DFT results

ordered Zr0.5Ti0.5O2 [P-4m2], pressure: 6 GPa by rigid-ion Morse (force field) → lowest zone-center optical phonon frequency (negative if imaginary) -171.4 cm⁻¹
TaVO5 [I4mm], pressure: 8 GPa by GGA-PBE → mean atomic volume 16.2 Å3/atom [experimental value: TaVO5 (Pnma) at ambient pressure: volume = 16.19 Å³/atom (diffraction)]
Sc2SeTe2, freestanding sheet by GGA-PBE → EA 4.92 eV
Co4B3 [C2/c], under biaxial strain of -1.5% in the (100) plane by GGA-PBE → calculated bandgap 0.00 eV
Zr3Cu [Pm-3m], uniaxially strained by -1% along [111] by MEAM (force field) → strain-induced change in total energy 0.901 meV/atom, uniaxial normal stress (compression negative) -1.429 GPa
W2MoSi6 [C222], +2% biaxial strain in the (001) plane by PET-OMAD-S (machine-learned potential) → lowest zone-center optical phonon frequency (negative if imaginary) 141.7 cm⁻¹
TiWAl6 [P4/mmm] by GGA-PBE → formation enthalpy -0.28 eV/atom
SiGe [P63/mmc] by GFN1-xTB (tight binding) → density of states within about 0.2 eV of the Fermi energy 0.488 states/eV per atom, average Fermi velocity 6.331 10⁵ m/s, energy relative to the P3m1 phase 365.9 meV/atom
HfZrO4 [Pc], +0.5% biaxial strain in the (001) plane by GGA-PBEsol → lattice parameter a 5.073 Å, cell parameter along the b axis 5.052 Å, lattice constant c 5.212 Å, density 8.297 g/cm^3, average nearest-neighbor distance ⟨dNN⟩ 2.065 Å, min. O–1NN distance 2.036 Å
CuAu-type NiPt by GGA-PBEsol → C13 199.3 GPa, C33 306.3 GPa, C44 136.4 GPa, maximum local spin moment 0.645 μB, transverse sound velocity vt of the polycrystalline aggregate 2.507 km/s, Debye temperature ΘD from the average sound velocity 357.1 K [experimental value: Ni0.5Pt0.5 (alloy, Fm-3m): ordered moment = 0.28 μB (for Ni, magnetic diffuse neutron scattering)]
BaAg2GeS4 [I-42m], +3% biaxial strain in the (001) plane, other dimensions held by GGA-PBE → electron band mass 0.19 mₑ
CuSn4 [Ccce], under biaxial strain of -1% in the (001) plane by GGA-PBE → maximum first-shell bond length around tin 3.369 Å, εzz (z normal to the (001) plane) 0.743 %
Li6LaYSb4 [P2/m] by GGA-PBE → mean atomic volume 22.3 Å3/atom
cubic LaAlO3 [Pm-3m] by LDA → mean atomic volume 10.5 Å3/atom [experimental value: volume = 11.08 Å³/atom (diffraction)]
TaVN2 [P-6m2], pressure: 6 GPa by r²SCAN → volumetric change -1.673 %
Si2GeN4 [P21/m] by GFN1-xTB (tight binding) (remark: without LO-TO splitting) → maximum zone-center phonon frequency (no LO-TO splitting) 858 cm⁻¹
SrZrN2 [R-3m] by BLYP (remark: without LO-TO splitting) → maximum zone-center phonon frequency (no LO-TO splitting) 568 cm⁻¹
NiHgF3 [Pm-3m] by MACE-MPA-0 (machine-learned potential) → polycrystalline P-wave velocity 4.481 km/s, transverse sound velocity vt of the polycrystalline aggregate 2.192 km/s, Debye temperature ΘD from the average sound velocity 307.9 K
Ba2ZrSnO6 [P4/mmm] by rigid-ion Morse (force field) (remark: without LO-TO splitting) → maximum zone-center phonon frequency (no LO-TO splitting) 839 cm⁻¹
PtIrNi2Si4 [Pm] by PET-OMat-S (machine-learned potential) → lowest zone-center optical phonon frequency (negative if imaginary) 89.73 cm⁻¹
YScIn2N4 [Pm] by PET-OMAD-S (machine-learned potential) → formation enthalpy -0.89 eV/atom
MgFeF4 [Cmmm] by GGA-PBE → density 3.620 g/cm^3, average nearest-neighbor distance ⟨dNN⟩ 2.022 Å, lattice parameter a 6.766 Å, cell parameter along the b axis 6.871 Å, lattice constant c 3.082 Å, mean bond length between the Fe site and its 6 nearest neighbours 2.095 Å
CsSrVO4 [P212121] by PBE+U → formation enthalpy -2.74 eV/atom
zinc-blende cadmium telluride [F-43m], uniaxially strained by +2.4% along [001] by B3LYP+D3(BJ) → calculated bandgap 1.83 eV [experimental value: unstrained CdTe (sphalerite, F-43m): band gap = 1.5 eV (at Γ)]